Within DFT-r2SCAN, YLuO3 (Pnma) (+1.5% isotropic strain within the (100) plane) is found to have a unit-cell parameter a of 5.810 Å, a lattice parameter b of 8.390 Å, a c-axis lattice parameter of 5.669 Å, a ρ of 7.497 g/cm^3, an average distance from each atom to its closest neighbor of 2.208 Å and a minimum first-shell distance around Lu of 2.186 Å.

Within GW (G0W0@r2SCAN), Pb3GeSe4 (I4/mmm) (using the Pb3SnSe4 cell parameters) is found to have a strong-absorption onset (α = 10 μm⁻¹) of 1.675 eV, a reflectance R at λ = 589 nm of 50.54 %, a refractive index at 589 nm of 5.553, an absorption index k at 589 nm of 1.404, a refractive index at 193 nm of 0.715 and an absorption index k at 193 nm of 1.582.

Within DFT-PBEsol, SrCo3V4O12 (Im-3) (remark: doubtful) is found to have a cell volume per atom of 10 A^3/atom.

Co2PtPdNi4 (Pmm2) was studied in EAM (force field), where its isotropic shear modulus μ (Hill approximation) equals 62.42 GPa, its E_VRH equals 168.5 GPa, its Voigt-Reuss-Hill Poisson ratio ν_VRH equals 0.350, its vL (polycrystal) equals 4.857 km s⁻¹, its polycrystalline transverse sound velocity equals 2.334 km s⁻¹ and its θD from elastic constants equals 342.7 K.

Within AM05, ZrMnGe (P-62m) (120-degree spin ordering) is found to have a magnetic moment of 0.0 μB per atom.

Rh21NiPt2 (Immm) was studied in DFT-PBEsol, where its heat of formation equals 0.0 eV/atom.

SbP3Se6 (P2_1/m) was studied in rev-vdW-DF2 (remark: doubtful: the gap is so narrow that the bands may be inverted), where its CBM effective mass equals 0.19 mₑ.

Within DFT-HSE06, PbGe2Si5 (Pmm2) (-1.2% axial strain in the [001] direction) is found to have a theoretical min. direct gap of 0.704 eV.

FeIr4Ni4 (I4/mmm) (using the FeCo4Ni4 cell parameters) was studied in DFT-PBEsol, where its DOS near EF (about ±0.2 eV) equals 1.052 states/eV per atom, its spin polarization around the Fermi energy equals 1.94 % and its maximum local spin moment equals 1.805 μB.

Within PBEsol+SOC, Sr3Fe2O4Cl2 (I4/mmm) is found to have a DOS near EF (about ±0.4 eV) of 0.402 states/eV per atom, a maximum local spin moment of 3.072 μB and a magnitude of the largest atomic orbital magnetic moment of 0.045 μB. When it is measured, the ordered moment is 2.82 μB (for Fe).

Within DFT-r2SCAN, PtNi3Si4 (Cmc2_1) (under +1.5% shear between [100] and [010]) is found to have a DOS near EF (about ±0.4 eV) of 0.275 states/eV per atom, a total energy per atom referenced to zero strain of 1.009 meV/atom and a τ_shear of 1.702 GPa.

calcite-type InBO3 (R-3c) (-1% axial strain in the [1-100] direction) was studied in DFT-PBEsol (remark: doubtful), where its harmonic mean of the directional hole effective masses equals 1.456 mₑ.

Within DFT-PBEsol, YNiGe2 (Cmcm) (+1% isotropic strain within the (010) plane) is found to have a theoretical Eg of 0.0 eV.

Within DFT-PBEsol, NaAuO2 (C2/m) is found to have a ρ of 7.786 g/cm^3, an average distance from each atom to its closest neighbor of 2.106 Å, a unit-cell parameter a of 6.630 Å, a lattice parameter b of 3.017 Å, a c-axis lattice parameter of 6.147 Å and an interaxial angle β in the conventional cell of 119.1 degrees.

Ge4SnSTe4 (R-3m) (at 1 GPa) was studied in DFT-r2SCAN, where its cell volume per atom equals 26 A^3/atom.

MgHg2Be2Te5 (I-4m2) was studied in DFT-PBEsol, where its elastic tensor component C13 equals 38.97 GPa, its elastic tensor component C33 equals 68.31 GPa, its elastic tensor component C44 equals 21.08 GPa, its Voigt-Reuss-Hill Poisson ratio ν_VRH equals 0.329, its vL (polycrystal) equals 3.389 km s⁻¹ and its polycrystalline transverse sound velocity equals 1.712 km s⁻¹.

Within DFT-PBEsol, Hf2MoPb (P4/mmm) is found to have a DOS near EF (about ±0.2 eV) of 0.502 states/eV per atom, an average Fermi velocity of 4.299 10⁵ m/s, an isotropic shear modulus μ (Hill approximation) of 43.71 GPa, an E_VRH of 117.7 GPa, an elastic tensor component C11 of 209.0 GPa and an elastic tensor component C12 of 115.1 GPa.

Within optB86b-vdW, Cu2Ag (P6_3/mmc) is found to have a DOS near EF (about ±0.2 eV) of 0.278 states/eV per atom.

Within AM05, PtAs (P63/mmc) is found to have a DOS near EF (about ±0.2 eV) of 0.471 states/eV per atom, an average Fermi velocity of 6.842 10⁵ m/s, an isotropic shear modulus μ (Hill approximation) of 27.46 GPa, an E_VRH of 77.98 GPa, an elastic tensor component C11 of 195.3 GPa and an elastic tensor component C12 of 141.2 GPa.

MnCo3Ga2 (P-3m1) (P = 6 GPa) was studied in OFR2, where its magnetic moment equals 0.8 μB per atom.

Au5Zn4Si (P4/mmm) was studied in DFT-HSE06, where its DOS near EF (about ±0.2 eV) equals 0.211 states/eV per atom.

Within HSE06+D3(BJ), CH3Cl (P2_1/c) (P = 2 GPa) (remark: without LO-TO splitting) is found to have a top zone-centre optical mode of 3229 cm^-1.

Within SevenNet-0 (machine-learned potential), In2ZnSnSe4 (I-42m) is found to have a heat of formation of -0.4 eV/atom.

Pd3Cu2In2 (R-3m) (-0.5% biaxial strain in the (0001) plane) was studied in SevenNet-0 (machine-learned potential), where its cell volume per atom equals 16 A^3/atom.

Within SevenNet-l3i5 (machine-learned potential), LaY3Ag2 (P4/mmm) is found to have a heat of formation of -0.2 eV/atom.

HgCr2O4 (I4_1/amd) was studied in DFT-r2SCAN, where its magnetic moment equals 0.0 μB per atom.

Within PBEsol+SOC, GdSnO (P4/nmm) is found to have a DOS near EF (about ±0.2 eV) of 0.221 states/eV per atom, a maximum local spin moment of 6.721 μB and a magnitude of the largest atomic orbital magnetic moment of 0.026 μB.

ordered Cs0.75Rb0.25Br (Im-3m) was studied in DFT-PBEsol, where its harmonic mean of the directional hole effective masses equals 1.328 mₑ, its isotropic shear modulus μ (Hill approximation) equals 9.57 GPa, its E_VRH equals 23.95 GPa, its elastic tensor component C11 equals 32.19 GPa and its elastic tensor component C12 equals 7.96 GPa.

Within DFT-PBEsol, MnFePtCo (Imm2) is found to have a unit-cell parameter a of 3.584 Å, a lattice parameter b of 3.631 Å, a c-axis lattice parameter of 7.290 Å, a ρ of 12.77 g/cm^3, an average distance from each atom to its closest neighbor of 2.533 Å and a minimum first-shell distance around Co of 2.523 Å.

Within MACE-MPA-0 (machine-learned potential), La6SbPO6 (Cm) is found to have a heat of formation of -3.0 eV/atom.

Within DFT-HSE06, Zr6AgSn (Pm-3) is found to have a theoretical Eg of 0.0 eV.

TiCrFe2Ir2Al2 (P-4m2) was studied in WC (remark: not the ground state), where its DOS near EF (about ±0.2 eV) equals 0.489 states/eV per atom, its spin polarization around the Fermi energy equals 87.73 % and its maximum local spin moment equals 1.937 μB.